First-principles data

| compound | system | measured | functional | lowest optical-branch frequency at the BZ center (negative for an imaginary mode) [cm^-1] | electron-phonon coupling parameter | electron mean free path λ (300 K) [nm] |
|---|---|---|---|---|---|---|
| β-tin | -1.2% uniaxial strain along [100] | unstrained Sn (I41/amd): electron–phonon coupling constant 0.72 (inversion of superconducting tunnelling spectra) | DFT (PBEsol) | 42.62 | 0.776 | 9.061 |